We ran HSE06@PBE on tetragonal AgInS2(110) surface (film 8.2 angstroms in thickness) and found that its electron affinity is 4.38 eV. We ran HSE06@PBE on Bi substituting for Sb in Na3Sb in Cmcm (under -1.2% of biaxial strain in the (11-20) plane, 1 in 8) and found that its theoretical widest gap near the Fermi level is 1.073 eV and its theoretical gap between filled and empty levels is 1.073 eV. In experiments on undoped Na3Sb (α, P63/mmc), the band gap is 1.1 eV. When zinc blende GaN in F-43m, No. 216 is calculated with DFT (LDA), the volume is 11.1 Å³/atom. When GaN (P63mc) is measured, the volume is 11.52 Å³/atom (diffraction). When Sn2TiSiO8 in Immm is calculated with SevenNet-l3i5 (machine-learned potential), the transverse speed of sound in a polycrystal is 4.225 km/s and the elastic Debye temperature is 631.8 K. When the Co-Al compound CoAl3 in Pm-3m, No. 221 is calculated with DFT (PBEsol), the lattice constant a is 3.763 Å. When the (100) surface of Ti8CN3 in Cmmm (7.0 Å film) is calculated with DFT (LDA), the density of states within about 0.2 eV of the Fermi level is 0.994 states/eV per atom. When N substituting for S in Zr2CS MAX phase in P63/mmc (12.5% N) is calculated with DFT (LDA) (remark: doubtful: the average over energy may be far from the value at the Fermi level itself, and can even change the other way), the density of states within about 0.4 eV of the Fermi level is 0.221 states/eV per atom. We ran DFT (PBEsol) on a sheet of WMoTeSe3 and found that its formation energy is -0.46 eV/atom. We ran vdW-DF-cx on BaGeF6(11-20) surface in R-3m, No. 166 (film 7.5 angstroms in thickness) (remark: doubtful: it includes the strain energy of another functional's geometry) and found that its surface energy is 0.36 J/m2. When a sheet of Ge2Sc2Se5 in P-3m1, No. 164 (1L) is calculated with rev-vdW-DF2, the cleavage energy is 0.28 J/m2. We ran PBEsol+SOC on a (001) film of CuNi3Sn2 (about 13 Å thick ({001} on the underlying tetragonal axes)) and found that its work function is 4.53 eV. When CdPO3 in R3, No. 146 is calculated with PBE+D3 (remark: doubtful), the hole mass (harmonic mean over directions) is 5.518 m_e.